First-principles data

rev-vdW-DF2 gives gamma-CuTi-type ZrAg a lattice constant a of 3.473 Å and a lattice parameter c of 6.574 Å. In the lab, it shows a = 3.468, c = 6.603 Å (diffraction). DFT (LDA) gives L12-ordered Mn3Ir a lattice constant a of 3.566 Å. Experiment gives it a = 3.82 Å (cubic, paramagnetic state). optB88-vdW predicts that rhombohedral bismuth ferrite has a lattice constant a of 5.602 Å and a lattice parameter c of 13.829 Å. When BiFeO3 (R3c) is measured, a = 5.578, c = 13.865 Å (powder XRD). optB88-vdW predicts that layered perovskite distrontium ruthenate (I4/mmm, #139) has a lattice constant a of 3.873 Å and a lattice parameter c of 12.840 Å. Experimentally, it has a = 3.87, c = 12.74 Å. rev-vdW-DF2 predicts that alpha-molybdenum disilicide (I4/mmm, #139) has a lattice constant a of 3.214 Å and a lattice parameter c of 7.865 Å. When it is measured, a = 3.206, c = 7.846 Å (C11b). DFT (r2SCAN) predicts that pyrite-type rhodium diselenide has a lattice constant a of 6.055 Å. As measured, it has a = 5.982 Å (diffraction). r2SCAN-L predicts that Cr5B3 (I4/mcm, #140) has a lattice constant a of 5.422 Å and a lattice parameter c of 9.915 Å. In experiments on it, a = 5.46 Å (Cr5B3 type). HSEsol predicts that AlB2-type titanium diboride (P6/mmm, #191) has a lattice constant a of 3.003 Å and a lattice parameter c of 3.176 Å. When TiB2 (P6/mmm) is measured, a = 3.026, c = 3.213 Å (AlB2 type (C32), X-ray diffraction). LAK predicts that 1T-titanium disulfide has a lattice constant a of 3.467 Å and a lattice parameter c of 5.974 Å. In experiments on it, a = 3.412 Å (CdI2 type). r2SCAN+D4 gives gamma-germanium nitride (Fd-3m, #227) a lattice constant a of 8.193 Å. In the lab, it shows a = 8.213 Å (powder, X-ray diffraction). OFR2 predicts that A15 Mo3Ga (Pm-3n) has a lattice constant a of 4.920 Å. When it is measured, a = 4.943 Å (β-W type). vdW-DF2 predicts that CaZnOS (calcium zinc oxysulfide) (P6_3mc, #186) has a lattice constant a of 3.825 Å and a lattice parameter c of 11.747 Å. In experiments on it, a = 3.757, c = 11.404 Å. r2SCAN+rVV10 predicts that Cu2CoSnS4 (copper cobalt tin sulfide) (I-42m, #121) has a lattice constant a of 5.353 Å and a lattice parameter c of 10.665 Å. Measurements on it find a = 5.402, c = 10.805 Å (stannite, 300 K). vdW-DF2 predicts that Co3S4 (Fd-3m) has a lattice constant a of 9.734 Å. Measurements on Co3S4 (Fd-3m) find a = 9.38 Å (D7_2). DFT-PBE gives Nowotny chimney-ladder Mn15Si26 a lattice constant a of 5.490 Å and a lattice parameter c of 65.023 Å. In the lab, Mn15Si26 (I-42d) shows a = 5.52 Å (Nowotny chimney ladder, tetragonal). DFT-PBEsol gives OsGe2 (osmium digermanide) (C2/m, #12) a lattice constant a of 8.998 Å, a lattice constant b of 3.091 Å, a lattice parameter c of 7.665 Å and a β of 119.12 degrees. PBE0 gives spinel manganese ferrite a lattice constant a of 8.508 Å. In the lab, MnFe2O4 (Fd-3m) shows a = 8.5 Å (spinel, bulk). revPBE+D3 predicts that wurtzite zinc sulfide has a lattice constant a of 3.777 Å and a lattice parameter c of 6.212 Å. Experiment gives ZnS (P63mc) a = 3.822, c = 6.259 Å (hexagonal). vdW-DF2 predicts that Tl6SeI4 (thallium selenoiodide) (P4/mnc, #128) has a lattice constant a of 9.737 Å and a lattice parameter c of 10.197 Å. In experiments on Tl6SeI4 (P4/mnc), a = 9.18, c = 9.68 Å. vdW-DF2 gives MgB4 (Pnma) a lattice constant a of 5.620 Å, a lattice constant b of 4.416 Å and a lattice parameter c of 7.331 Å. Experiment gives it a = 5.464, b = 4.428, c = 7.472 Å (diffraction, on the paper's own axes). HSE06+D3 gives rock-salt tin telluride (Fm-3m, #225) a lattice constant a of 6.235 Å. Measurements on it find a = 6.313 Å (300 K). rev-vdW-DF2 gives BaH2 (barium hydride) (Pnma, #62) a lattice constant a of 6.742 Å, a lattice constant b of 4.119 Å and a lattice parameter c of 7.817 Å. Measurements on it find a = 6.782, b = 4.16, c = 7.843 Å (orthorhombic cotunnite-type, 298 K, Pnma setting, neutron powder diffraction, on the paper's own axes). DFT-PBE predicts that Mn2Al3Si3O11(OH)3 (P21/m) has a lattice constant a of 8.762 Å, a lattice constant b of 5.811 Å, a lattice parameter c of 9.774 Å and a β of 109.48 degrees. vdW-DF2 gives rhombohedral perovskite cesium germanium iodide a lattice constant a of 8.682 Å and a lattice parameter c of 11.200 Å. When it is measured, a = 8.358, c = 10.61 Å (293 K, diffraction). optB88-vdW predicts that ZrGeTe4 (Cmc21) has a lattice constant a of 4.031 Å, a lattice constant b of 16.285 Å and a lattice parameter c of 11.150 Å. Measurements on it find a = 3.986, b = 15.95, c = 11.021 Å (orthorhombic layered, single crystal XRD, on the paper's own axes). LAK predicts that AsI3 (R-3) has a lattice constant a of 7.381 Å and a lattice parameter c of 22.569 Å. In the lab, AsI3 (R-3) shows a = 7.209, c = 21.449 Å (D0_5, trigonal). revPBE gives VOCl (vanadium(III) oxychloride) (Pmmn, #59) (remark: it relaxed far from the starting structure) a lattice constant a of 3.377 Å, a lattice constant b of 3.800 Å and a lattice parameter c of 10.210 Å. In the lab, it shows a = 3.78, b = 3.3, c = 7.91 Å (orthorhombic layered oxyhalide (FeOCl type), on the paper's own axes). HSEsol gives CaAlSiN3 (CASN) (Cc, #9) a lattice constant a of 9.806 Å, a lattice constant b of 5.619 Å, a lattice parameter c of 5.006 Å and a β of 90.13 degrees. B3LYP gives RbInS2 (C2/c, #15) a lattice constant a of 11.420 Å, a lattice constant b of 11.419 Å, a lattice parameter c of 15.935 Å and a β of 100.36 degrees. Measurements on RbInS2 (C2/c) find a = 11.065, b = 11.064, c = 15.58 Å (single crystal, 153 K, single-crystal X-ray diffraction, on the paper's own axes). HSEsol predicts that KNbO3 (Pm-3m) has a lattice constant a of 3.956 Å. Experimentally, it has a = 4.007 Å (perovskite, single lattice constant given, cubic cell implied). vdW-DF2 gives Ru3Sn7 (Im-3m, #229) a lattice constant a of 9.816 Å. As measured, Ru3Sn7 (Im-3m) has a = 9.351 Å (Ir3Sn7 type (D8f)). DFT-PBE predicts that C15 LaPt2 (Fd-3m) has a lattice constant a of 7.864 Å. When it is measured, a = 7.755 Å (diffraction).